Within HSE06@PBE, a slab cut parallel to the (110) plane of lead monoselenide (PbSe) (about 13 Å thick, with Sn for the outermost Pb) is found to have a computed direct band gap of 1.336 eV.
Within optB88-vdW, a sheet of Nb2W3S5Se5 [Cm] (1 layer) (remark: doubtful) is found to have a VBM depth below vacuum of 5.7 eV.
Within HSE06@PBE, a (010)-oriented surface of monoclinic Ga₄P₂AsSb [Cm] (8.0 Å film) is found to have a computed direct band gap of 2.048 eV.
Within PET-OMat-S (machine-learned potential), V_N⁰ (site 1 of 4) in trigonal ordered W₀.₅Mo₀.₅N [P3m1] (32-atom cell, from the pure elements) is found to have a formation enthalpy of 1.2 eV.
Within DFT (PBE), a (001)-oriented surface of tetragonal NbTiN₂ [I4₁/amd] (8.7 Å film) is found to have a work function of 2.9 eV.
A 2D sheet of rhombohedral cadmium dichloride (CdCl₂) [R3̄m] (5 layers) was studied in PBE+D3(BJ), where its avg. NN distance rNN equals 2.656 Å, its geometric thickness (center to center of the outermost atoms) equals 26.42 Å and its avg. interlayer spacing equals 5.876 Å.
Within WC, orthorhombic Al₈CuRhPtCo [Cmmm] is found to have a computed band gap of 0.0 eV.
IrPd2Ni5Si8 [Pm] was studied in DFT (PBE), where its cell parameter a equals 5.324 Å, its cell parameter along the b axis equals 3.402 Å, its unit-cell parameter c equals 11.73 Å and its lattice parameter β (conventional cell) equals 90.27 deg.
A (112̄0)-oriented surface of rhombohedral ZrMgN₂ [R3̄m] (4.8 Å film) was studied in DFT (PBE), where its surface energy σ equals 2.7 J/m^2.
Within HSE06 hybrid DFT, MgF2 [Pa-3] is found to have a computed widest band gap in the vicinity of the Fermi level of 9.330 eV and a computed E_LUMO − E_HOMO of 9.330 eV. In experiments on MgF2 (P42/mnm), the band gap is 12.4 eV (reflectance).
A (110)-oriented surface of tetragonal chromium disilicide (CrSi₂) [I4/mmm] (10.9 Å film) was studied in DFT (PBEsol) (remark: doubtful), where its density of states N(E) averaged over approximately EF ± 0.2 eV equals 0.643 states/eV per atom.
Within DFT-LDA, a 2D sheet of tetragonal plumbous oxide (PbO) [P4/nmm] (3 layers) is found to have a VBM depth below vacuum of 4.6 eV.
Sn substituting for Sb in SbBr3 [R-3] (1 in 8) was studied in PBE+D3(BJ), where its computed widest band gap in the vicinity of the Fermi level equals 1.529 eV and its computed E_LUMO − E_HOMO equals 0.200 eV.
Within vdW-DF-C09, a (010)-oriented surface of orthorhombic Ga₂Zr [Cmmm] (6.5 Å film) is found to have a work function of 3.8 eV.
O_N (next to 4 Ga) in monoclinic AlGa₃N₂P₂ [Cm] (1 in 8) was studied in r2SCAN+D4 (remark: doubtful: it includes the strain energy of another functional's geometry), where its ΔE_sub equals -1.2 eV.
Within r2SCAN+SOC, hexagonal ordered Sn₀.₅Ge₀.₅ [P6₃/mmc] (remark: doubtful: it includes the strain energy of another functional's geometry) is found to have a formation energy of 0.3 eV atom⁻¹.
Within r2SCAN meta-GGA, orthorhombic Ni₃RuCoSi₁₀ [Imm2] is found to have a formation energy of -0.4 eV atom⁻¹.
A (0001)-oriented surface of hexagonal niobium disilicide (6.6 Å film) was studied in DFT (PBEsol), where its work function equals 4.1 eV. In the lab, NbSi2 (P6222) shows a work function of 4.34 eV.
V_Zn⁰ in tetragonal ZnRu₂Ge [P4/mmm] (32-atom cell) was studied in DFT (PBEsol), where its average outward displacement of the defect's nearest neighbors equals 0.016 Å and its max. displacement of host atoms equals 0.086 Å.
monoclinic ordered Sn₀.₂Si₀.₄Ge₀.₄ [Cm] was studied in DFT (PBEsol), where its average volume per atom equals 24 A^3/atom.
orthorhombic Co₃Ti₂GeSi₃ [Amm2] was studied in MACE-MPA-0 (machine-learned potential), where its formation energy equals -0.5 eV atom⁻¹.
Within DFT (PBE), orthorhombic Zn₃CdS₂Te₂ [Cmm2] is found to have a Hill shear modulus of 22.26 GPa and a Young's modulus E in the Hill approximation of 58.17 GPa.
Within DFT (PBE), a (101̄0)-oriented surface of rhombohedral cobaltic fluoride (CoF₃) [R3̄c] (4.4 Å film) (remark: not the ground state) is found to have an E_vac − E_CBM of 8.1 eV.
Sb_Si in sinoite (disilicon dinitride oxide) (1 in 12) was studied in DFT (PBEsol), where its cell parameter a equals 9.089 Å, its cell parameter along the b axis equals 5.544 Å, its unit-cell parameter c equals 4.912 Å, its average of the 4 shortest interatomic distances from the doping site equals 2.039 Å and its ΔV/V (per-atom volumes) equals 3.027 %.